First-principles data

Crystal & Symmetry & System & Functional & Remark & Result & lab value \\
\hline
orthorhombic SrSnS$_{3}$ & Pnma, orthorhombic & uniaxial strain ∥ [100]: +3% & MACE-MPA-0 (machine-learned potential) & - & energy relative to the unstrained cell 1.607 meV/atom; uniaxial stress, positive in tension 0.787 GPa & - \\
WMoSTe3 & P3m1 & - & DFT (LDA) & doubtful: it includes the strain energy of another functional's geometry & formation energy -0.34 eV per atom & - \\
NbN & Fm-3m & at 1.5 GPa & PET-OMAD-S (machine-learned potential) & without LO-TO splitting & highest zone-center phonon 445 cm⁻¹ & - \\
monoclinic InAlS$_{3}$ & Cm, monoclinic & uniaxial strain ∥ [010]: -2% & B3LYP & - & calculated smallest direct gap 3.099 eV & - \\
tetragonal Ag$_{3}$Al$_{5}$ & P4/mmm, tetragonal & biaxial ε$_{∥}$ = +3%, (001) plane & DFT (r2SCAN) & - & density of states within about 0.2 eV of the Fermi level 0.331 states/eV per atom; energy relative to the unstrained cell 16.49 meV/atom; mean in-plane stress, positive in tension 4.820 GPa & - \\
tetragonal AgLi$_{3}$H$_{8}$N$_{4}$ & I$\bar{4}$, tetragonal & - & revTPSS & doubtful & hole mass (harmonic mean over directions) 2.551 m_e & - \\
Ge5C & I-4m2 & - & DFT (r2SCAN) & - & formation energy 0.40 eV per atom & - \\
rhombohedral Mg$_{3}$Zn$_{4}$O$_{7}$ & R3m, rhombohedral & biaxial ε$_{∥}$ = +2%, (11$\bar{2}$0) plane & SevenNet-l3i5 (machine-learned potential) & - & energy relative to the unstrained cell 6.589 meV/atom; mean in-plane stress, positive in tension 4.273 GPa & - \\
orthorhombic GeSi$_{2}$O$_{6}$ & C222, orthorhombic & - & HSEsol & - & calculated smallest direct gap 6.638 eV & - \\
hexagonal AgSi$_{3}$ & P$\bar{6}$m2, hexagonal & - & DFT (PBE) & - & lowest optical phonon at the zone centre (negative if imaginary) -80.37 cm⁻¹ & - \\
BaPbTiSnO6 & P42/mmc & -1.6% uniaxial strain along [001] & RPBE & doubtful & hole mass (harmonic mean over directions) 1.440 m_e & - \\
B1 PbS & - & uniaxial strain ∥ [001]: -0.75% & PET-OMat-S (machine-learned potential) & without LO-TO splitting & highest zone-center phonon 59 cm⁻¹ & unstrained PbS (Fm-3m): highest zone-centre phonon = 65.04 cm⁻¹ (300 K, zone-centre TO phonon) \\
orthorhombic Mo$_{2}$Re & Fmmm, orthorhombic & biaxial ε$_{∥}$ = +2%, (001) plane & DFT (PBEsol) & - & longest distance from Mo to its first shell of neighbours 2.748 Å; strain normal to the (001) plane -1.849 % & - \\
monoclinic Ni$_{2}$Cu$_{3}$ & C2/m, monoclinic & biaxial ε$_{∥}$ = +0.75%, (100) plane & DFT (PBEsol) & - & lattice constant a 8.263 Å; lattice constant b 2.503 Å; lattice constant c 6.140 Å; density 9.318 g/cm³; mean distance to the nearest neighbour 2.464 Å; shortest distance from Ni to its first shell of neighbours 2.448 Å & - \\
hexagonal La$_{2}$AgCuSi$_{2}$ & P$\bar{6}$m2, hexagonal & - & PBE+D3 & - & volume 22.2 Å³ per atom & - \\
ZrSn$_{3}$S$_{8}$ & - & 2D slab, in-plane strain: -2.4%, biaxial & DFT (PBEsol) & - & electron effective mass 0.32 electron masses & - \\